{"formula": "Ba2YGaTe5", "sg": "Cmc21, orthorhombic", "xc": "CHGNet 0.3.0+D3(BJ) (machine-learned potential)", "V/N [Å^3/atom]": 34.0, "experimental value": "volume 34.73 Å³/atom (153 K, diffraction)"}
{"formula": "Sr2MnGe2O8", "sg": "P4bm, tetragonal", "xc": "PBE+U", "formation enthalpy [eV atom⁻¹]": -2.42}
{"formula": "Ta5NbC3N3", "sg": "Imm2, orthorhombic", "xc": "PET-OMat-S (machine-learned potential)", "bulk modulus B0 [GPa]": 286}
{"formula": "Re2Cr", "sg": "P-3m1", "case": "+2.4% biaxial strain in the (10-10) plane, other dimensions held", "xc": "DFT (r2SCAN)", "calculated band gap [eV]": 0.00}
{"formula": "CoPtPdNi", "sg": "P4mm, tetragonal", "xc": "DFT (PBE)", "net magnetic moment μ [Bohr magnetons per atom]": 0.81}
{"formula": "MnPtAgPb", "sg": "P-43m", "xc": "DFT (PBEsol)", "N(E) within ~0.4 eV of EF [states/eV per atom]": 0.443, "spin polarization near the Fermi level [%]": -21.25, "largest local magnetic moment (spin contribution) [Bohr magnetons]": 3.944, "ΔE vs. F-43m order [meV atom⁻¹]": 13.75}
{"formula": "CoCuAl", "sg": "F-43m, cubic", "case": "biaxial ε∥ = +1.5%, (111) plane", "xc": "EAM (force field)", "V/N [Å^3/atom]": 15.3}
{"formula": "ScNbB2", "sg": "Pmc21, orthorhombic", "xc": "DFT (r2SCAN)", "formation enthalpy [eV atom⁻¹]": -0.66}